Computed values

r²SCAN+rVV10 gives PtSnSe3 in P-1 (P-1 order) a ρ of 7.777 g cm⁻³, a mean nearest-neighbor separation of 2.528 Å, an a-axis lattice constant of 6.742 Å, a cell length b of 7.393 Å and a cell parameter along the c axis of 10.45 Å.
DFT (r2SCAN) gives Cu2RhAl3 in P4/mmm a ρ of 6.601 g cm⁻³, a mean nearest-neighbor separation of 2.563 Å, an a-axis lattice constant of 2.991 Å, a cell parameter along the c axis of 8.746 Å and an average nearest-neighbor distance at the 8-coordinate Cu site of 2.569 Å.
DFT-PBEsol gives tetracobalt nitride (Co4N) in Pm-3m, cubic (+0.75% biaxial strain parallel to (001)) a ρ of 8.219 g cm⁻³, a mean nearest-neighbor separation of 1.997 Å, a shortest Co–neighbor distance in the first coordination shell of 1.833 Å, a distance from Co to its farthest first-shell neighbor of 2.623 Å and an εzz (z normal to the (001) plane) of -0.465 %.
HSE06+D3 gives Kr in Im-3m a ρ of 2.514 g cm⁻³, a mean nearest-neighbor separation of 4.159 Å, an a-axis lattice constant of 4.802 Å and a minimum nearest-neighbour distance for Kr of 4.159 Å. In the lab, Kr (fcc, Fm-3m) shows a density of 3.07 g/cm³.
DFT (r2SCAN) gives MgHg3Te4 in Amm2 a ρ of 6.721 g cm⁻³, a mean nearest-neighbor separation of 2.824 Å, an a-axis lattice constant of 4.643 Å, a cell length b of 9.255 Å, a cell parameter along the c axis of 13.07 Å and an average nearest-neighbor distance at the 4-coordinate Mg site of 2.805 Å.
DFT-PBEsol gives Zr8Mo in I4/mmm, tetragonal a ρ of 7.205 g cm⁻³, a mean nearest-neighbor separation of 2.929 Å, an a-axis lattice constant of 10.68 Å, a cell parameter along the c axis of 3.337 Å and an average first-shell bond length around the Zr site of 3.153 Å.
DFT (r2SCAN) predicts that Co3RuPtNi3 in Fmmm, orthorhombic has a ρ of 11.31 g cm⁻³, a mean nearest-neighbor separation of 2.535 Å, an a-axis lattice constant of 7.102 Å, a cell length b of 7.364 Å, a cell parameter along the c axis of 14.57 Å and an average nearest-neighbor distance at the 12-coordinate Ru site of 2.563 Å.
DFT-PBEsol predicts that rutile-type silica has a ρ of 4.228 g cm⁻³, a mean nearest-neighbor separation of 1.768 Å, an a-axis lattice constant of 4.194 Å, a cell parameter along the c axis of 2.683 Å and an average nearest-neighbor distance at the 6-coordinate Si site of 1.783 Å. Experiment gives it a density of 4.3 g/cm³ (stishovite, approximate) and a = 4.184, c = 2.668 Å (diffraction).
DFT-PBEsol gives B2 AuY in Pm-3m a ρ of 10.63 g cm⁻³, a mean nearest-neighbor separation of 3.072 Å, an a-axis lattice constant of 3.547 Å and an average nearest-neighbor distance at the 8-coordinate Au site of 3.072 Å. In experiments on it, a = 3.559 Å (CsCl type, 298 K).
DFT (r2SCAN) predicts that Pb5Sn2S7 in Immm, orthorhombic has a ρ of 6.811 g cm⁻³, a mean nearest-neighbor separation of 2.941 Å, an a-axis lattice constant of 4.192 Å, a cell length b of 5.934 Å, a cell parameter along the c axis of 29.36 Å and an average nearest-neighbor distance at the 6-coordinate S site of 2.966 Å.
DFT (r2SCAN) gives Al5PtCo2 in I4/mmm, tetragonal a ρ of 7.115 g cm⁻³, a mean nearest-neighbor separation of 2.498 Å, an a-axis lattice constant of 3.911 Å, a cell parameter along the c axis of 13.67 Å and an average nearest-neighbor distance at the 12-coordinate Co site of 2.549 Å.
HSE06+D3 gives CHP5O3 in Cc, monoclinic a ρ of 2.501 g cm⁻³, a mean nearest-neighbor separation of 1.531 Å, an a-axis lattice constant of 8.223 Å, a cell length b of 10.76 Å, a cell parameter along the c axis of 6.647 Å and an angle between the a and c axes of the conventional cell of 102.8 deg.